compound & symmetry & system & method & result & lab value \\
\hline
CdHgZnS3 & P3m1 & (0001) biaxial strain, ε = +1% & DFT-PBE & lowest optical phonon at the zone centre (negative if imaginary) 31.47 cm⁻¹ & - \\
germanium & I4/mmm & relaxed from Immm & DFT-PBE & density of states within about 0.4 eV of the Fermi level 0.453 states/eV per atom & - \\
MgGeO3 & C2/m & - & DFT-PBEsol & volume 10 Å³ per atom & MgGeO3 (C2/c): volume = 10.88 Å³/atom (293 K, diffraction) \\
In2GaP3 & Imm2 & - & DFT (LDA) & calculated smallest direct gap 0.749 eV & - \\